Computed values

compound & space group & system & functional & result & expt. \\
\hline
monoclinic β-molybdenum trioxide & - & - & HSE & calculated least direct gap 2.97 eV; density 4.34 g/cm³; energy above competing phases 6 meV/atom & MoO3 (orthorhombic alpha-MoO3, Pnma): smallest direct gap 3.2 eV (nanostructure, diffuse reflectance spectroscopy); MoO3 (rhombic, Pnma): density 4.7 g/cm³ \\
Cs1 Sc12 Si2 Te12 & P$\bar{3}$m1 & - & r2SCAN+rVV10 & volume 25.7 Å³/atom & - \\
AgInP2O7 & P21/c & Si on P's site & the study of a defect (r2SCAN, along one configuration coordinate) & defect's Huang-Rhys factor 15.0; room-temperature width of the acceptor's emission band 0.68 eV & - \\
Au1 Ba1 Si1 & P2$_{1}$3 & - & r²SCAN & bulk modulus 63 GPa & - \\
Lu1 Mn1 Si2 & C2/m & - & r²SCAN & calculated band gap 0.00 eV & - \\
SrCaSiO4 & Pnma & - & r²SCAN & magnetic moment 0.00 μB/atom & - \\
Ba1 N2 Ti1 & P4/nmm & - & GGA-PBEsol & density 5.69 g/cm³; energy above competing phases -78 meV/atom & - \\
Ta1 W4 & R$\bar{3}$m & single copper impurity atom & r²SCAN & heat of solution of Cu 1.90 eV; heat of solution of Cu at saturation 1.90 eV; change of volume by one atom of Cu -2.4 Å³; excess of the heat at saturation over that from the element 0.00 eV & - \\